Calculated properties

| Compound | Space group | experimental value | Functional | Remark | Result |
|---|---|---|---|---|---|
| orthorhombic ZrRh$_{6}$In$_{5}$ | Cmmm, no. 65 | - | DFT-r2SCAN | - | Fermi-level density of states 0.30 per eV per atom |
| orthorhombic Hf$_{3}$Ga$_{2}$Sb | Pbcm, no. 57 | - | DFT-r2SCAN | - | average volume per atom 19.1 Å³/atom |
| ZnTe | F-43m | refractive index 2.684 (cubic, at 10000 nm), electronic permittivity 7.28 | r2SCAN shifted to the HSE06 gap with spin–orbit coupling | - | refractive index n (λ → ∞) 2.73; high-frequency dielectric constant ε$_{∞}$ 7.45; index of refraction at 589 nm 3.06; direct absorption edge (α = 1 μm⁻¹) 2.14 eV; calculated absorption edge offset above E$_{g}$ 0.09 eV; direct absorption edge (α = 10 μm⁻¹) 3.18 eV |
| UTl2I2Br4 | C2/m | - | r2SCAN+U | - | number of electrons in occupied 5p states per I atom 5.2; occupied I 5p band centre relative to the VBM -1.12 eV; number of electrons in occupied 4p states per Br atom 5.3; occupied Br 4p band centre relative to the VBM -2.04 eV |
| Cs2NpS2Cl2 | I4/mmm | - | DFT-HSE06 | - | calculated electronic band gap 1.75 eV |
| A-site-ordered BaPrMn$_{2}$O$_{6}$ | - | - | r2SCAN+U | 4f levels left out | net magnetisation without the 4f contribution 7 μB per formula unit; magnetization excluding 4f moments 0.69 T; P(E$_{F}$) in % without 4f magnetic moments 100 |
| trigonal Mg$_{7}$Ag$_{2}$In | P3m1, no. 156 | - | DFT-r2SCAN | - | Re(ε) at 633 nm -15; imaginary dielectric function ε$_{2}$(633 nm) 32 |
| ReSe2Cl12 | Fdd2 | - | r2SCAN+rVV10 | - | site-averaged Re spin moment (incl. induced contributions) 3 Bohr magnetons |